monoclinic Al$_{3}$BiO$_{6}$ (Cm)
functional: PBE
mean electron mass: 1.22 m_e

monoclinic IrO$_{4}$Ta (P2$_{1}$/c), at a pressure of 20 GPa
functional: r2SCAN
mean electron mass: 0.84 m_e

monoclinic MoS$_{5}$SeW$_{2}$ (Cm)
functional: MS2
remark: doubtful
mean electron mass: 0.56 m_e

alpha-AlLiO$_{2}$ (R$\bar{3}$m), at a pressure of 3 GPa
functional: r²SCAN+D3(BJ)
mean electron mass: 0.54 m_e

tetragonal O$_{3}$SrTi, -3.6% biaxial strain parallel to (001)
functional: PW91
mean electron mass: 0.73 m_e
expt.: unstrained O3SrTi (I4/mcm): electron mass 1.5 m_e (single crystal, quantum oscillations)

Sc2GaAlO6 (R3)
functional: PBE
remark: doubtful
mean electron mass: 2.13 m_e

alpha-N$_{4}$Si$_{3}$
functional: PBEsol
mean electron mass: 0.69 m_e
expt.: N4Si3 (amorphous): electron mass 0.5 m_e (film, approximate value)

trigonal AlAsIn$_{2}$P$_{2}$ (P3m1)
functional: optB88-vdW
mean electron mass: 0.05 m_e

CsCaH3 (Pm-3m), +1% biaxial strain in the (111) plane
functional: LDA
mean electron mass: 0.42 m_e

orthorhombic CdFH$_{3}$Mg (Amm2)
functional: r2SCAN
mean electron mass: 0.44 m_e

rhombohedral BrGa$_{2}$P (R3m)
functional: PBEsol+D3
mean electron mass: 0.37 m_e

InGaAlN3 (Cm), +1% uniaxial strain along [100]
functional: PBE
mean electron mass: 0.15 m_e

trigonal Ge$_{2}$SbScTe$_{5}$ (P3m1)
functional: vdW-DF-C09
mean electron mass: 0.23 m_e

tetragonal CaF$_{2}$ (P4$_{2}$/mnm)
functional: PBE+U
mean electron mass: 0.60 m_e

cubic BaO$_{6}$SrZr$_{2}$ (Fm$\bar{3}$m)
functional: PBE
mean electron mass: 0.51 m_e

spinel N$_{4}$Sn$_{3}$, at a pressure of 6 GPa
functional: LDA
mean electron mass: 0.14 m_e

rhombohedral Al$_{3}$In$_{2}$N$_{7}$Sc$_{2}$ (R3m), -3% (0001) biaxial strain, out-of-plane dimension fixed
functional: PBEsol
mean electron mass: 0.48 m_e

CsCl-type AuCs (Pm$\bar{3}$m), uniaxially strained by +1.2% along [001]
functional: r²SCAN+D3(BJ)
remark: doubtful
mean electron mass: 0.26 m_e

monoclinic Cd$_{3}$In$_{2}$O$_{8}$Si (Cm), -2% biaxial strain parallel to (100)
functional: PBE
mean electron mass: 0.17 m_e

w-BN
functional: PBEsol
mean electron mass: 0.41 m_e

orthorhombic O$_{4}$SiSn (Imm2), at a pressure of 7.5 GPa
functional: PBE
mean electron mass: 0.56 m_e

Föppl-structure LiO, uniaxially strained by +1% along [11$\bar{2}$0]
functional: r2SCAN
mean electron mass: 0.88 m_e

Cd2As3I (C2/c)
functional: PBE
mean electron mass: 0.26 m_e

hexagonal S$_{2}$SnZn (P$\bar{6}$m2)
functional: rev-vdW-DF2
mean electron mass: 0.67 m_e

sphalerite (SZn), -2.4% biaxial strain parallel to (001)
functional: r2SCAN
mean electron mass: 0.19 m_e
expt.: unstrained SZn (zincblende, F-43m): electron mass 0.3 m_e (298 K)

cubic Cs$_{2}$I$_{6}$KSc (Fm$\bar{3}$m)
functional: PBEsol
remark: doubtful
mean electron mass: 1.58 m_e

WS2 (P63/mmc), +3.6% biaxial strain in the (0001) plane
functional: MS2
mean electron mass: 0.42 m_e

tetragonal CaO$_{6}$SnTi$_{2}$ (P4/mmm)
functional: LDA
remark: doubtful
mean electron mass: 0.60 m_e

trigonal C$_{2}$K$_{2}$Pd (P$\bar{3}$m1), -1.5% biaxial strain parallel to (10$\bar{1}$0)
functional: PBE
remark: doubtful
mean electron mass: 0.35 m_e

orthorhombic O$_{2}$Si (Pna2$_{1}$), uniaxial strain ∥ [001]: +3.6%, transverse dimensions constant
functional: PBE+D3(BJ)
mean electron mass: 0.54 m_e
expt.: O2Si (amorphous): electron mass 0.5 m_e (film, tunnelling effective mass, thermally grown thin oxide, Fowler-Nordheim tunnelling)

trirutile MgO$_{6}$Ta$_{2}$, uniaxial strain ∥ [001]: +1.6%, transverse dimensions constant
functional: PBE
remark: doubtful: the k-points may have missed a band edge, or a crossing of bands
mean electron mass: 1.35 m_e

tetragonal Al$_{2}$GaN$_{4}$Y (P$\bar{4}$2m)
functional: PBEsol
mean electron mass: 0.23 m_e